r2SCAN gives ordered In0.25Al0.75Sb0.75As0.25 [P1] a V/N of 29.0 Å3/atom.
rMS-RPBEl predicts that the orthorhombic AISe(100) surface (slab thickness = 11.0 Å) has a theoretical E_g^dir of 0.997 eV. In the lab, bulk AgInSe2 (I-42d) shows a band gap of 1.2 eV (polycrystal, 295 K, optical transmittance).
SevenNet-0 (machine-learned potential) gives VMoB2 [Pmc21] a bulk modulus B_0 of 287 GPa.
EAM (force field) predicts that Pd3Au5 [Cmmm] has a VRH shear modulus G of 35.29 GPa, a Young's modulus E in the Hill approximation of 99.21 GPa, a highest Γ-point phonon frequency of the simulation cell of 158.1 cm⁻¹, a polycrystalline Poisson's ratio ν (Hill average) of 0.406, an isotropic aggregate V_P of 3.638 km/s and a polycrystalline transverse sound velocity of 1.449 km/s.
PBEsol gives the (110) surface of HgZnO2 [I-42d] (7.0 Å film) a VBM depth below vacuum of 6.08 eV.
HSE06 gives the Ba2SrSeO6(110) surface [Fm-3m] (slab thickness = 8.8 Å) a specific surface energy of 1.17 J m⁻².
HSEsol predicts that YSc2InC [P4/mmm] has a mean density of states in a window of roughly ±0.4 eV centred on E_F of 0.147 states/eV per atom, a VRH shear modulus G of 87.27 GPa, a Young's modulus E in the Hill approximation of 203.9 GPa, an elastic constant C11 of 220.5 GPa, an elastic constant C12 of 56.64 GPa and an elastic constant C13 of 33.51 GPa.
HSE06 predicts that chalcopyrite copper thiogallate [I-42d] has a theoretical widest gap in the density of states around E_F of 2.185 eV and a theoretical energy gap between occupied and unoccupied states of 2.185 eV. Experiment gives CuGaS2 (I-42d) a band gap of 2.49 eV.
PBEsol predicts that Bi-site Ge in Ba2BiNbO6 [C2/c] (on 1 of 4 sublattice sites) has a ΔE_sub of 0.29 eV.
PBEsol predicts that the (11-20) surface of Hg2ZnTe3 [P3m1] (4.5 Å film) has an electron affinity (EA) of 3.57 eV.
r²SCAN+D3(BJ) predicts that the Ba2CaUO6(010) surface [P21/c] (slab thickness = 6.1 Å) has a specific surface energy of 1.30 J m⁻².
HSE06 gives a neutral Mo vacancy in Mg2MoPd9 [P4/mmm] (supercell size: 48 atoms) a mean density of states in a window of roughly ±0.4 eV centred on E_F of 0.610 states/eV per atom.
MN12-SX gives Hf2Cr3Si [P63/mmc] a mean density of states in a window of roughly ±0.4 eV centred on E_F of 0.616 states/eV per atom.
HSE06 predicts that Cl substituting for Br (site 2 of 2) in KTl2Br3 [C2/m] (1 in 15) has a theoretical widest gap in the density of states around E_F of 3.740 eV and a theoretical energy gap between occupied and unoccupied states of 3.740 eV.
PBEsol predicts that neutral Zr on the Hf site in Hf2ZrC2N [P-3m1] (supercell size: 24 atoms) has a mean density of states in a window of roughly ±0.4 eV centred on E_F of 0.170 states/eV per atom.
r2SCAN gives Y5Au4Al [P4/mmm] a V/N of 23.2 Å3/atom.